compound, symmetry, case, method, remark, top optical phonon [cm-1], measured
HfMoGe4 (hafnium molybdenum germanide), "C2/m, No. 12", -, DFT-PBEsol, without LO-TO splitting, 228, -
Hf2NSe, "P63/mmc, No. 194", -, DFT-PBEsol, without LO-TO splitting, 535, -
intermetallic ZrRhPdCu, "Pmmm, No. 47", -, PET-OMat-S (machine-learned potential), without LO-TO splitting, 211, -
FeCuN, P4/nmm, at 4 GPa, SevenNet-l3i5 (machine-learned potential), without LO-TO splitting, 658, -
K3TaTe4 (potassium tantalum telluride), "I-43m, No. 217", -, DFT-PBEsol, without LO-TO splitting, 207, -
AsBiIn3P, "Imm2, No. 44", -, DFT-r2SCAN, without LO-TO splitting, 281, -
Al4S4SeTe, "Cm, No. 8", -, HSE06+D3(BJ), without LO-TO splitting, 508, -
BaMgAg2In, I-4m2, -, PET-MAD-S 1.6 (machine-learned potential), without LO-TO splitting, 184, -
AgB2CuS2Se2, "C2, No. 5", "(010) biaxial strain, ε = -0.8%", DFT-r2SCAN, without LO-TO splitting, 641, -
Cu2HgSnTe4, I-42m, +2.25% biaxial strain in the (001) plane, PET-MAD-S 1.6 (machine-learned potential), without LO-TO splitting, 178, -
SSbYZn, "R-3m, No. 166", -, HSE06+D3(BJ), without LO-TO splitting, 309, -
Mg2C (magnesium carbide), "Fm-3m, No. 225", -, DFT-HSE06, without LO-TO splitting, 418, -
Ba3Al2, P-3m1, -, PET-OMAD-S (machine-learned potential), without LO-TO splitting, 168, -
FrCdCl3 (francium cadmium chloride), "Pm-3m, No. 221", "[110], [001] shear strain component = +2.25%", SG4, without LO-TO splitting, 223, -
Hf2GeN, P63/mmc, "+2.4% biaxial strain in the (0001) plane, other dimensions held", DFT-PBEsol, without LO-TO splitting, 506, -
orthorhombic Cu2GeSe3, Imm2, +0.5% biaxial strain in the (010) plane, DFT-PBEsol, without LO-TO splitting, 262, -
AlAs2In5P4, "P3m1, No. 156", -, DFT-PBEsol, without LO-TO splitting, 421, -
YCr2Ga2C, P4/mmm, -, DFT-HSE06, without LO-TO splitting, 598, -
RbScTe2 (rubidium scandium telluride), "P63/mmc, No. 194", -, DFT (LDA), without LO-TO splitting, 249, -
SSe5Zr3, "P3m1, No. 156", P = 2 GPa, GFN1-xTB (tight binding), doubtful: it relaxed to a cell whose proportions differ from the given one's by over 8%; without LO-TO splitting, 262, -
Hf2Ti2O (hafnium titanium oxide), "P4/mmm, No. 123", "ε_[110] = +2%, uniaxial", PET-OMAD-S (machine-learned potential), without LO-TO splitting, 477, -
Bi12SnO20, I23, -, DFT-r2SCAN, without LO-TO splitting, 642, -
Ni4Zn3Al, I4/mmm, -, DFT-r2SCAN, without LO-TO splitting, 336, -
HgZn4SSe4, I-4m2, -, DFT-r2SCAN, without LO-TO splitting, 294, -
intermetallic BaAlAu2Ga, "I-4m2, No. 119", -, DFT-PBEsol, without LO-TO splitting, 234, -
Hf3TiO8 (hafnium titanium oxide), "C2/m, No. 12", "(001) biaxial strain, ε = -0.8%", DFT-r2SCAN, without LO-TO splitting, 811, -
AsGaIn3Sb3, "R3m, No. 160", -, DFT-r2SCAN, without LO-TO splitting, 211, -
3C-CSi, -, "[110], [001] shear strain component = +2.25%", DFT-r2SCAN, without LO-TO splitting, 813, "unstrained CSi (3C (zinc blende), F-43m): highest zone-centre phonon = 797.5 cm⁻¹ (292 K, FTIR reflectance)"
intermetallic CuCo3Pt2, "P2/m, No. 10", -, PET-OMat-S (machine-learned potential), without LO-TO splitting, 254, -
C4SiTiW2, "P3m1, No. 156", -, DFT-PBEsol, without LO-TO splitting, 745, -
NiAs-type ScTe, P63/mmc, -, PET-MAD-S 1.6 (machine-learned potential), without LO-TO splitting, 219, -
intermetallic La6Cu3Ni, "Amm2, No. 38", "ε_[010] = -0.5%, uniaxial", PET-OMAD-S (machine-learned potential), without LO-TO splitting, 127, -